At the r2SCAN+rVV10 level, rubidium calcium indium chloride (RbCaInCl$_6$) (space group P$\bar{3}$1c) shows a density-of-states mass of conduction electrons of 1.0 m_e, an effective density of states in the conduction band at 300 K of 2.5e+19 per cm³, a splitting between the lowest and second-lowest conduction bands of 0.06 eV, a valence-band hole effective mass of 22 m_e, a m$_h$* (DOS) of 26 m_e and an effective valence band density of states (300 K) of 3.3e+21 per cm³.
According to HSE06 hybrid DFT, (CH$_6$N$_3$)(BF$_4$) (space group R3m) has a theoretical minimum direct band gap of 7.40 eV and a bandgap calculated with spin–orbit coupling (SOC) of 7.35 eV. Experimentally, (CH6N3)(BF4) (R3m) has an optical gap of 6.42 eV (UV transmission cut-off edge).
At the r2SCAN meta-GGA level, intermetallic W$_2$RuIr$_5$ (space group Amm2) shows an imaginary part of the interband dielectric function at 0.5 eV of 38, an imaginary part of the interband dielectric function at 0.75 eV of 35, an imaginary part of the interband dielectric function at 1 eV of 36, an imaginary part of the interband dielectric function at 1.25 eV of 35, an imaginary part of the interband dielectric function at 1.5 eV of 32 and an imaginary part of the interband dielectric function at 2 eV of 32.
At the r2SCAN meta-GGA level, lanthanum gallium silicide (La$_2$Ga$_3$Si) (space group Fmmm) shows an unscreened Drude plasma frequency ħω_p of 3.45 eV, a lowest principal unscreened plasma frequency of 3.03 eV, an energy of the lowest plasmon mode of 13.52 eV, a LSPR quality factor −ε′/ε″ (λ = 633 nm) of 0.22, an absorptance averaged over the solar spectrum in the opaque limit of 49 % and a light transmittance τ$_v$ of a 10 nm layer of 31 %.
According to r2SCAN+U, Cs3Pu4Cl12 (space group Im-3) has a magnetization M of 1.21 μB per atom.
According to r2SCAN+rVV10, Cs3TiTe3 (space group C2/m) has an electron effective mass at 3° from [101] of 0.72 m_e, an effective electron mass in the b direction of 0.85 m_e and an electron effective mass at 2° from [10$\bar{1}$] of 3.1 m_e.
According to r2SCAN meta-GGA, intermetallic Cs$_4$AgBi (space group C2/c) has a Bader volume averaged over Cs sites of 46.8 Å³, a Bader volume averaged over Ag sites of 45.0 Å³ and a Bader volume averaged over Bi sites of 83.2 Å³.
At the r2SCAN meta-GGA level, KMg$_3$Pd(AsO$_4$)$_3$ (space group C2/c) shows an electron effective mass along a direction 7° from [100] of 9.9 m_e, an effective electron mass in the b direction of 11 m_e and an electron effective mass at 7° from c* of 29 m_e.
According to r2SCAN+rVV10, sodium lithium cadmium bromide (NaLiCdBr$_4$) (space group Imma) has an E(VB) − E(VB−1) of 0.00 eV.
According to r2SCAN+U, LaNpBr6 (space group P-6) has a formation energy from the elements of -2.14 eV atom⁻¹.
At the r2SCAN+rVV10 level, C$_8$H$_{13}$NO$_6$ (space group P2$_1$) shows a second-order elastic constant C$_{44}$ of 8.1 GPa, a second-order elastic constant C$_{55}$ of 9.4 GPa, a second-order elastic constant C$_{66}$ of 3.2 GPa, a second-order elastic constant C$_{15}$ of 0.8 GPa, a second-order elastic constant C$_{25}$ of 2.7 GPa and a second-order elastic constant C$_{35}$ of 4.4 GPa.
According to r2SCAN meta-GGA, NaB(OH)4 (space group P212121) has a band-gap shift per unit pressure of 122 meV/GPa, a theoretical band gap volume deformation potential of -4.47 eV, a theoretical direct band gap deformation potential ∂E$_g$,dir/∂ln V of -4.65 eV and a bulk modulus of 36.7 GPa.
According to r2SCAN meta-GGA, BaRhZnIn2 (space group P4/mmm) has a first-neighbor distance r(Rh–Zn) of 2.49 Å, a first-neighbor distance r(Rh–In) of 2.57 Å and a first-neighbor distance r(Ba–In) of 3.57 Å.
According to r2SCAN meta-GGA, Zr2TcIr (space group Fm-3m) has a dip position in the reflection spectrum of 480 nm and a reflectivity at the dip wavelength of 51 %.
According to r2SCAN+rVV10, OsCl6 (space group P-31m) has a saturation magnetisation μ_0M_s of 0.14 T and a spin polarization at the Fermi level of 100 %.
At the r2SCAN meta-GGA level, FeRh2Cu2 (space group R-3m) shows a formation energy from the elements of -0.01 eV atom⁻¹.
At the r2SCAN meta-GGA level, CoPtGe4 (space group R-3m) shows a mean net atomic charge of Co from Bader analysis of -0.31 e, a mean net atomic charge of Pt from Bader analysis of -1.03 e and a mean net atomic charge of Ge from Bader analysis of 0.34 e.
At the r2SCAN shifted to the HSE06 gap level, KRaYB$_6$O$_{12}$ (space group R3) shows a lowest photon energy with direct absorption coefficient α$_{dir}$ ≥ 1 μm⁻¹ of 7.39 eV, a theoretical absorption threshold measured from the band-gap energy of 0.52 eV, a lowest photon energy with direct absorption coefficient α$_{dir}$ ≥ 10 μm⁻¹ of 8.33 eV, a direct-transition absorption coefficient α(589 nm) of 0.00 per μm and a theoretical maximum power conversion efficiency of a 0.5 μm thick solar cell from direct absorption of 0.0 %.
According to r2SCAN+rVV10, RaErAgTe3 (space group Cmcm) (remark: 4f levels left out) has an E above hull of 0.0 meV per atom, a crystal density of 7.49 g/cm³ and a ΔH$_f$ (incl. SOC) of -1.427 eV atom⁻¹.
At the r2SCAN meta-GGA level, Ce4AmO10 (space group I4/mmm) shows a saturation magnetisation μ_0M_s of 0.29 T and a spin polarization at the Fermi level of 100 %.
According to HSE06 hybrid DFT, lanthanum palladium oxide (La$_5$Pd$_2$O$_{12}$) (space group C2/m) has a theoretical energy gap of 0.22 eV.
At the r2SCAN meta-GGA level, rubidium thallium magnesium fluoride (RbTl$_2$MgF$_5$) (space group Immm) shows a Bader volume averaged over Rb sites of 25.5 Å³, a Bader volume averaged over Tl sites of 28.9 Å³, a Bader volume averaged over Mg sites of 4.4 Å³ and a Bader volume averaged over F sites of 14.7 Å³.
According to r2SCAN meta-GGA, intermetallic V$_5$Mo$_4$Cr (space group P4/mmm) has a 3d orbital population per V atom (occupied states) of 3.9, a vanadium 3d band centre (filled states only, Fermi level at zero) of -1.60 eV, a 4d orbital population per Mo atom (occupied states) of 5.4, a molybdenum 4d band centre (filled states only, Fermi level at zero) of -2.17 eV, a 3d orbital population per Cr atom (occupied states) of 5.2 and a chromium 3d band centre (filled states only, Fermi level at zero) of -1.60 eV.
At the r2SCAN meta-GGA level, palladium gold arsenide (Pd$_3$AuAs$_8$) (space group R$\bar{3}$) shows a bulk modulus B$_0$ of 117 GPa.
According to r2SCAN meta-GGA, intermetallic Sc$_2$MgAg (space group P4/mmm) has a colour parameter L* of 77, an a* of 0.00, a b* value of 1 and a chroma (C*$_{ab}$) of 1.
According to r2SCAN+U, potassium thallium vanadium fluoride (KTl$_2$V$_3$F$_{12}$) (space group R$\bar{3}$m) has a formation energy from the elements of -2.96 eV atom⁻¹.
At the r2SCAN meta-GGA level, Na2GeOsO6 (space group P1) shows a 4s orbital population per Ge atom (occupied states) of 0.6, a centre of gravity of the occupied Ge 4s states with respect to the top of the valence band of -8.11 eV, a 4p orbital population per Ge atom (occupied states) of 0.9, a centre of gravity of the occupied Ge 4p states with respect to the top of the valence band of -5.65 eV, a 5d orbital population per Os atom (occupied states) of 5.0 and a centre of gravity of the occupied Os 5d states with respect to the top of the valence band of -5.19 eV.
At the r2SCAN meta-GGA level, ytterbium manganese cobalt germanide (YbMnCoGe$_2$) (space group I$\bar{4}$m2) shows a saturation magnetisation μ_0M_s of 0.32 T and a spin polarization at the Fermi level of 45 %.
According to r2SCAN+rVV10, ZnMnGa4Se8 (space group P-4) has a Bader volume averaged over Zn sites of 14.8 Å³, a Bader volume averaged over Mn sites of 15.1 Å³, a Bader volume averaged over Ga sites of 14.5 Å³ and a Bader volume averaged over Se sites of 31.3 Å³.
According to r2SCAN+rVV10, K2HgZn2Se4 (space group C2/m) has an average volume per atom of 25.8 Å³/atom.
At the r2SCAN meta-GGA level, hafnium palladium silicide (Hf$_3$Pd$_2$Si$_4$) (space group C2/m) shows a first-neighbor distance r(Pd–Si) of 2.33 Å and a first-neighbor distance r(Hf–Si) of 2.67 Å.
According to r2SCAN meta-GGA, potassium zirconium titanium oxide (K$_2$ZrTiO$_5$) (space group Cmc2$_1$) has an E(VB) − E(VB−1) of 0.00 eV.